formula  space group  case  functional  remark  calculated band gap [eV]  lab value
magnesium ferrite  Cmcm, No. 63  -  vdW-DF-C09  -  0.00  -
magnesium germanium nitride  P3m1, No. 156  -  HSE06 hybrid DFT  -  1.21  MgGeN2 (Pna21): band gap 4.28 eV (film, optical transmittance)
PbCaSn2O6  P4/mmm  -  DFT-LDA  -  1.63  -
AlInO3  R3c, No. 161  -  DFT-LDA  -  2.19  -
BiAlCa2O6  Fm-3m, No. 225  -  r2SCAN meta-GGA  -  1.27  -
PdPt5Ge2Si  Amm2, No. 38  P = 3 GPa  TPSS  -  0.00  -
AlTaO4  C2/m  +1.5% uniaxial strain along [010]  GGA-PBE  -  4.03  -
cesium triiodogermanate  P4/mbm, No. 127  -  HSE06@PBE  doubtful: differences from other cells or methods may come from unequal k-meshes, smearings or other settings  1.01  CsGeI3 (perovskite): band gap 1.6 eV